DFT results

Crystal & Symmetry & Case & experiment & Theory & Remark & Result \\
\hline
C4MoW3 & Cmm2, #35 & - & - & DFT (PBEsol) & - & volume 10.3 Å³ per atom \\
C2GaInNb4 & P-6m2, #187 & - & - & DFT (PBEsol) & - & elastic constant C33 292.2 GPa; elastic constant C44 125.3 GPa; Poisson's ratio (Hill average) 0.249; longitudinal speed of sound in a polycrystal 6.379 km/s; transverse speed of sound in a polycrystal 3.687 km/s; elastic Debye temperature 496.0 K \\
KMgAgTe2 & I-4m2 & - & - & HSE06 hybrid DFT & doubtful & hole mass (harmonic mean over directions) 0.731 m_e \\
Cd6S5Te & P3m1, #156 & - & - & Stillinger-Weber (force field) & - & shear modulus (Hill average) 35.88 GPa; Young's modulus (Hill average) 89.48 GPa; elastic constant C11 109.3 GPa; elastic constant C12 36.32 GPa; elastic constant C13 31.72 GPa; elastic constant C33 112.2 GPa \\
LiNiRhTa & I-4m2, #119 & - & - & RPA@r2SCAN & - & formation energy -0.26 eV per atom \\
CoInMn2 & F-43m, #216 & - & saturation moment per atom 0.475 μB (polycrystal, 5 K, SQUID) & AM05 & not the ground state & net magnetic moment 1.92 μB per atom \\
Bi2Ca2SSr2 & I4/mmm, #139 & -4.5% uniaxial strain along [001] & - & evGW0@r2SCAN & - & calculated band gap 1.15 eV \\
BaGeHIn & P3m1, #156 & - & - & HSE06 hybrid DFT & - & formation energy -0.51 eV per atom \\
HfTiO4 & Pmn21 & - & HfTiO4 (Pbcn): density 7.21 g/cm³ & r2SCAN meta-GGA & - & density 8.547 g/cm³; mean distance to the nearest neighbour 2.014 Å; lattice constant a 3.278 Å; lattice constant b 5.357 Å; lattice constant c 6.424 Å; mean distance from the Ti site to its 9 nearest neighbours 2.268 Å \\
BaZnAlSi2 & I-4m2 & - & - & r2SCAN meta-GGA & - & calculated band gap 0.00 eV \\
CdSn2Y & P4/mmm, #123 & - & - & HSE06 hybrid DFT & - & bulk modulus 62 GPa \\
HfSiC2 & P3m1 & -1% uniaxial strain along [0001] & - & OFR2 & - & calculated smallest direct gap 1.521 eV \\
CdCuS3Sc & Cm, #8 & - & - & HSE06 hybrid DFT & - & density 3.877 g/cm³; mean distance to the nearest neighbour 2.396 Å; lattice constant a 13.18 Å; lattice constant b 4.062 Å; lattice constant c 5.589 Å; β of the conventional cell 114.8 ° \\
MgRh4Zn3Zr4 & I4mm, #107 & - & - & HSE06 hybrid DFT & - & density of states within about 0.4 eV of the Fermi level 0.452 states/eV per atom \\
AsP6Sb & R3, #146 & - & - & r2SCAN+D4 & - & formation energy 0.09 eV per atom \\
CuRu2Ti6Zn3 & Cmmm, #65 & - & - & r2SCAN meta-GGA & - & formation energy -0.39 eV per atom \\
Nb2S8SnTi & P-1, #2 & - & - & r2SCAN+D3(BJ) & - & density 4.065 g/cm³; mean distance to the nearest neighbour 2.465 Å; lattice constant a 6.730 Å; lattice constant b 6.763 Å; lattice constant c 7.028 Å; mean distance from Sn to its 6 nearest neighbours 2.563 Å \\
CuLaScSi2 & I-4m2, #119 & - & - & DFT (PBEsol) & - & elastic constant C33 143.1 GPa; elastic constant C44 49.09 GPa; Drude plasma energy (mean over directions) 2.858 eV; Drude plasma energy (in the basal plane) 2.402 eV; Drude plasma energy (along c) 3.601 eV; resistivity times mean free path, ρλ (mean over directions) 21.55 10⁻¹⁶ Ω m² \\
Ag2BaMg & R-3m, #166 & - & - & PET-OMat-S (machine-learned potential) & without LO-TO splitting & highest zone-center phonon frequency 217 cm⁻¹ \\
lanthanum(III) sulfide & P-3m1, #164 & - & La2S3 (cubic, I-43d): density 4.9 g/cm³ (298 K) & r2SCAN meta-GGA & - & density 4.613 g/cm³; mean distance to the nearest neighbour 2.882 Å; lattice constant a 4.652 Å; lattice constant c 7.183 Å; mean distance from the La site to its 7 nearest neighbours 2.988 Å \\
AgBaSiZn2 & I4mm, #107 & - & - & PET-OMAD-S (machine-learned potential) & - & formation energy -0.24 eV per atom \\
InAlBP3 & Pmn21 & - & - & HSE06 hybrid DFT & - & calculated smallest direct gap 1.195 eV; hole mass (harmonic mean over directions) 0.281 m_e \\
CaMg2Cd3 & P4/mmm & - & - & DFT-LDA & - & calculated band gap 0.00 eV \\
LiBa2AgP2 & P-6m2 & - & - & DFT (PBEsol) & - & formation energy -0.86 eV per atom \\
Al3P2Sb & Imm2, #44 & - & - & r2SCAN meta-GGA & without LO-TO splitting & highest zone-center phonon frequency 433 cm⁻¹ \\
ScIn2Ga2N5 & R3m & - & - & DFT (PBEsol) & - & elastic constant C13 92.57 GPa; elastic constant C33 298.2 GPa; elastic constant C44 42.75 GPa; Poisson's ratio (Hill average) 0.330; longitudinal speed of sound in a polycrystal 6.234 km/s; transverse speed of sound in a polycrystal 3.137 km/s \\
BBaO3 & P1, #1 & - & - & OFR2 & - & calculated band gap 3.75 eV \\
Bi2BrIO2 & P4mm, #99 & - & - & rev-vdW-DF2 & - & formation energy -1.30 eV per atom \\
Cr3Cu2 & I4/mmm, #139 & at 4 GPa & - & r2SCAN meta-GGA & doubtful; without LO-TO splitting & highest zone-center phonon frequency 276 cm⁻¹ \\
Ga2Se2Te & I41md & - & - & DFT (PBEsol) & - & calculated smallest direct gap 1.714 eV \\
CaAg2Sn2 & Fmmm & - & - & DFT (PBEsol) & - & volume 23.8 Å³ per atom \\
Ti2Rh & I4/mmm & -3% uniaxial strain along [001] & unstrained Ti2Rh (MoSi2 type, I4/mmm): a = 3.078, c = 9.882 Å; unstrained Ti2Rh (phase not stated): density 6.76 g/cm³ & r2SCAN meta-GGA & - & lattice constant a 3.076 Å; lattice constant c 9.512 Å; density 7.328 g/cm³; mean distance to the nearest neighbour 2.666 Å; shortest distance from Ti to its first shell of neighbours 2.666 Å; longest distance from Ti to its first shell of neighbours 3.215 Å \\